DFT results

Bi3Sb3Y10 (P-62m, #189); r2SCAN+rVV10; volume: 28.0 Å^3/atom
Bi2Cs2LiSc (Ibam, #72); r2SCAN+rVV10; volume: 38.2 Å^3/atom
Fe5Mn5Si6 (Amm2, #38); DFT-r2SCAN; volume: 12.0 Å^3/atom
CrNi2Se4 (Imma, #74); DFT-r2SCAN; volume: 18.7 Å^3/atom
K4Mg2PbSn (Amm2); DFT-r2SCAN; volume: 39.5 Å^3/atom
TiPdGe (P63mc); DFT-r2SCAN; volume: 15.9 Å^3/atom; vs observed: TiPdGe (P-62m): volume 15.52 Å³/atom (293 K, diffraction)
barium phosphide (I-42d, #122); r2SCAN+rVV10; volume: 35.0 Å^3/atom
Al5BiSr5 (P-6m2, #187); DFT-r2SCAN; volume: 29.2 Å^3/atom
SrCaCuGe3 (Fmmm); DFT-r2SCAN; volume: 22.7 Å^3/atom
Al9EuNi (P63/mmc, #194); DFT-r2SCAN; volume: 17.6 Å^3/atom
Al4Ge2NiY (R-3m, #166); DFT-r2SCAN; volume: 18.4 Å^3/atom
AuMg8Pd2 (Immm, #71); DFT-r2SCAN; volume: 18.7 Å^3/atom
Cs2Tl2Te2Se (C2/m); r2SCAN+rVV10; volume: 42.5 Å^3/atom
K4LaAc3Te8 (R-3m); r2SCAN+rVV10; volume: 40.2 Å^3/atom
Al2Ba3InO8 (C2/m, #12); DFT-r2SCAN; volume: 15.3 Å^3/atom
Ag8Ba2S7 (Pmn21, #31); DFT-r2SCAN; volume: 22.4 Å^3/atom
Cl4GdH2Tm (P-6m2, #187); r2SCAN+rVV10; volume: 19.3 Å^3/atom
CoKNa2O4 (I-42m, #121); r2SCAN+U; volume: 14.5 Å^3/atom
Nb6IrSb (Pm-3); DFT-r2SCAN; volume: 17.7 Å^3/atom
C5H5ClCuN2O3 (C2/c, #15); r2SCAN+rVV10; volume: 10.4 Å^3/atom; vs observed: volume 11.11 Å³/atom (293 K, diffraction)
Ba2O7Ta2 (Imma, #74); DFT-r2SCAN; volume: 14.8 Å^3/atom
Cl6CuK2Rh (Fm-3m, #225); DFT-r2SCAN; volume: 22.6 Å^3/atom
Li3Se4V (P-43m, #215); r2SCAN+rVV10; volume: 28.2 Å^3/atom
LiP2PdSr (I-4m2, #119); DFT-r2SCAN; volume: 17.6 Å^3/atom
BSc2SnZr (P4/mmm, #123); DFT-r2SCAN; volume: 19.9 Å^3/atom
IrN3Sr3 (P63/m, #176); DFT-r2SCAN; volume: 19.4 Å^3/atom
Ga6Mn6Y (Imm2, #44); DFT-r2SCAN; volume: 15.8 Å^3/atom
Mn3Rb2Se4 (Ibam, #72); r2SCAN+rVV10; volume: 27.1 Å^3/atom
Au2F (C2, #5); DFT-r2SCAN; volume: 15.7 Å^3/atom
PaMnFeP2 (I-4m2); DFT-r2SCAN; volume: 14.0 Å^3/atom
Ba2Pb3O8 (C2/m); DFT-r2SCAN; volume: 17.8 Å^3/atom
CaGeZn (P63/mmc, #194); DFT-r2SCAN; volume: 21.9 Å^3/atom